Calculated properties

Compound, Space group, System, observed, Method, Volume [Å³/atom]
NaAgC2N2, R-3m, -, NaAgC2N2 (C2/c): volume = 17.61 Å³/atom (diffraction), GAM, 19.2
cubic ZrV4W, F-43m, at 3 GPa, -, r²SCAN, 14.9
orthorhombic MgZr3N, Pmmm, -, -, r²SCAN, 19.1
Ti4ZrV3C4, R3m, -, -, r²SCAN, 12.8
cubic Ca3MgO, Pm-3m, -, -, GGA-PBEsol, 23.8
TaAu, P4/nmm, -, -, r²SCAN, 17.6
BaSrTe2, R3m, -, -, PET-MAD-S 1.6 (machine-learned potential), 40.6
α-OsP4, -, -, -, GGA-PBEsol, 15.3
KBaBO3, C2/m, -, -, HSE, 15.5
orthorhombic ZnSiPSb, I212121, -, -, PET-OMAD-S+D3(BJ) (machine-learned potential), 21.8
KAgF2, P63/mmc, -1.5% biaxial strain in the (11-20) plane, -, r²SCAN, 16.2
monoclinic ordered Hg0.5Zn0.5Te, Cm, -, -, B3LYP, 33.9